| Formula | Space group | System | Functional | Result | observed |
|---|---|---|---|---|---|
| CaMgSn | P4/nmm, no. 129 | - | LDA (VWN) | DOS near EF (about ±0.2 eV) 0.186 states/eV per atom | - |
| MgCd2SnO4 | R3m, no. 160 | fixed MgCd2ZnO4 cell | DFT (PBEsol) | DOS near EF (about ±0.2 eV) 0.164 states/eV per atom | - |
| D03 Fe3Ga | - | shear strain of +4.5% between the [001] and [110] directions | TM | DOS near EF (about ±0.2 eV) 0.963 states/eV per atom; average electron speed at the Fermi level 2.678 10⁵ m/s; spin polarisation in the vicinity of the Fermi level -50.72 %; largest local magnetic moment (spin contribution) 2.403 μB | unstrained Fe3Ga (Fm-3m): ordered moment 1.7 μB (for Fe) |
| Ru3Rh2Ag | P3m1, no. 156 | - | DFT (r2SCAN) | DOS near EF (about ±0.2 eV) 1.054 states/eV per atom; orientationally averaged unscreened plasma frequency 6.919 eV; in-plane Drude plasma frequency 7.755 eV; bare c-axis plasma frequency ωp,c 4.833 eV; ρ × λ (directional average) 5.640 10⁻¹⁶ Ω m²; ρλ perpendicular to the c-axis 4.388 10⁻¹⁶ Ω m² | - |
| VMoSi3Ge | Cm, no. 8 | - | r²SCAN+SOC | DOS near EF (about ±0.2 eV) 0.339 states/eV per atom | - |
| L12 tantalum trialuminide | - | - | r²SCAN+SOC | DOS near EF (about ±0.2 eV) 0.505 states/eV per atom; average electron speed at the Fermi level 5.754 10⁵ m/s | - |
| discandium carbide | R-3m, no. 166 | - | DFT (PBEsol) | DOS near EF (about ±0.2 eV) 0.849 states/eV per atom; average electron speed at the Fermi level 1.899 10⁵ m/s; orientationally averaged unscreened plasma frequency 2.350 eV; in-plane Drude plasma frequency 2.772 eV; bare c-axis plasma frequency ωp,c 1.095 eV; ρ × λ (directional average) 18.09 10⁻¹⁶ Ω m² | - |
| Au2Al | Cmc21 | - | DFT-LDA | DOS near EF (about ±0.2 eV) 0.271 states/eV per atom | - |